compound & space group & system & method & mean atomic volume [Å3/atom] & lab value \\
\hline
D022 TaAl3 & - & +1% equibiaxial strain in (001) & SCAN & 15.7 & unstrained TaAl3 (I4/mmm): volume 15.75 Å³/atom (293 K, diffraction) \\
D022 NbAl3 & - & -2.4% equibiaxial strain in (110) & MACE-MPA-0 (machine-learned potential) & 14.8 & - \\
tetragonal La2PdZnAs2O2 & P-4m2 & - & HSEsol+SOC & 18.2 & - \\
Zr3TiO & Pm-3m & - & DFT-r2SCAN & 18.0 & - \\
triclinic LiSe3S5 & P1 & - & DFT (LDA) & 20.4 & - \\
tetragonal V7Cr & P-4m2 & - & SevenNet-0 (machine-learned potential) & 13.3 & - \\
tetragonal LiAgAl2Se4 & I-42m & - & PET-OMat-S (machine-learned potential) & 24.3 & - \\
monoclinic TlGaSSe & C2/m & under uniaxial strain of +3% in the [100] direction & rVV10 & 25.6 & - \\
monoclinic CaCu2Sn2 & C2/m & - & DFT-HSE06 & 21.5 & - \\
Cd5S3Se2 & I-4m2 & - & DFT-PBEsol & 26.0 & - \\
tetragonal BaWS4 & I4_1/a & - & DFT-HSE06 & 29.0 & - \\
cubic CaScZnGa & F-43m & - & SCAN+rVV10 & 20.7 & - \\
CaLaAuGa & F-43m & - & DFT-r2SCAN & 25.6 & - \\
trigonal GaSbSSe2 & P3m1 & - & HSE06+D3(BJ) & 22.4 & - \\
orthorhombic AlBN2 & Pmc2_1 & -1.2% equibiaxial strain in (100) & optPBE-vdW & 8.1 & - \\
LaCoNiAs2 & I-4m2 & -2% uniaxial strain along [001] & MACE-MPA-0 (machine-learned potential) & 17.2 & - \\
orthorhombic Ti3V2WRh3Ga3 & Imm2 & - & DFT-HSE06 & 14.6 & - \\
cubic Rb3GaH6 & Fm-3m & - & PET-OMat-S (machine-learned potential) & 17.9 & - \\
YTi2Rh3 & P4/mmm & - & PET-OMAD-S (machine-learned potential) & 16.0 & - \\
orthorhombic CaRh2Sn2 & Fmmm & - & PET-MAD-S 1.6 (machine-learned potential) & 21.8 & - \\
monoclinic ZrWGe2Si2 & C2/m & - & PET-OMAD-S (machine-learned potential) & 15.6 & - \\
Cd2HgS3 & Cmc21 & - & Stillinger-Weber (force field) & 24.9 & - \\
Li2AgAsS4 & I-42m & +4.5% biaxial strain in the (100) plane & PET-OMat-S (machine-learned potential) & 22.1 & - \\
tetragonal HfPtPdCu & I-4m2 & - & BEEF-vdW & 15.9 & - \\